Calculated properties

orthorhombic K4Nb6O17 (tetrapotassium hexaniobate) (Pna2_1, No. 33) / r²SCANh / enthalpy of formation: -2.8 eV atom⁻¹
tetragonal potassium dioxide (I4/mmm, No. 139) / MS2 / enthalpy of formation: -0.9 eV atom⁻¹ [measured: formation enthalpy = -284.9 kJ/mol, or -0.9843 eV/atom (298.15 K, National Bureau of Standards evaluation of measured thermochemical data)]
UO (Fm-3m) / PBE0 / enthalpy of formation: -2.7 eV atom⁻¹
SrGeO3 (Pm-3m) / HSE06+D3 / enthalpy of formation: -2.4 eV atom⁻¹
haydeeite (Cu3Mg(OH)6Cl2) / BLYP / enthalpy of formation: -1.1 eV atom⁻¹
tetragonal trinickel phosphide / HSE06+D3 / enthalpy of formation: -0.6 eV atom⁻¹ [measured: formation enthalpy = -220 kJ/mol]
α-AgGaO2 (R-3m) / MS2 / enthalpy of formation: -1.3 eV atom⁻¹
Cs2HgCl4 (Pnma) / r²SCAN+D4 / enthalpy of formation: -1.7 eV atom⁻¹
CsB3O5 (P212121) / DFT-PBEsol / enthalpy of formation: -2.5 eV atom⁻¹
1T-HfTe2 (P-3m1) / BEEF-vdW / enthalpy of formation: -0.8 eV atom⁻¹
orthorhombic YbCl2 (ytterbium dichloride) (Pbca, No. 61) / PBE+D3 / enthalpy of formation: -2.4 eV atom⁻¹ [measured: formation enthalpy = -2.762 eV/atom (298 K)]
wolframite-type manganese(II) molybdate / HSEsol / enthalpy of formation: -2.1 eV atom⁻¹ [measured: MnMoO4 (C2/m): formation enthalpy = -290.7 kcal/mol (298 K)]
claudetite (diarsenic trioxide) (P2_1/c, No. 14) / BEEF-vdW / enthalpy of formation: -1.2 eV atom⁻¹ [measured: formation enthalpy = -1.356 eV/atom (monoclinic, 298 K)]
orthorhombic CrC6O6 (chromium carbonyl) (Pnma, No. 62) / r²SCAN0 / enthalpy of formation: -0.7 eV atom⁻¹
antiferroelectric potassium cyanide / DFT-PBEsol / enthalpy of formation: -0.2 eV atom⁻¹ [measured: KCN (Fm-3m): formation enthalpy = -0.39 eV/atom (298 K)]
tetragonal La2O2Te (lanthanum oxytelluride) (I4/mmm, No. 139) / r²SCAN, corrected for spin-orbit coupling / enthalpy of formation: -3.3 eV atom⁻¹
gamma-Ag2WO4 (Fd-3m) / LAK / enthalpy of formation: -1.6 eV atom⁻¹ [measured: Ag2WO4 (phase not stated): formation enthalpy = -221.2 kcal/mol (298 K)]
6H-B Ba3NiSb2O9 / HSE06+D3 / enthalpy of formation: -2.3 eV atom⁻¹
orthorhombic Ag2VI3O11 (Pbca, No. 61) / r²SCAN, corrected for spin-orbit coupling / enthalpy of formation: -0.7 eV atom⁻¹
orthorhombic palladium diselenide / revPBE (remark: it relaxed far from the starting structure) / enthalpy of formation: -0.3 eV atom⁻¹
rock-salt calcium sulphide (Fm-3m, No. 225) / BEEF-vdW, with its ensemble's spread / enthalpy of formation: -2.3 eV atom⁻¹ [measured: formation enthalpy = -480 kJ/mol (298 K)]
tetragonal CuFeSe2 (copper iron diselenide) (P-42m, No. 111) / DFT-PBE / enthalpy of formation: -0.3 eV atom⁻¹
trigonal TlAgSe2 (P-31m, No. 162) / DFT-PBEsol / enthalpy of formation: 0.1 eV atom⁻¹
Ba2YTaO6 (Fm-3m) / DFT (LDA) / enthalpy of formation: -3.5 eV atom⁻¹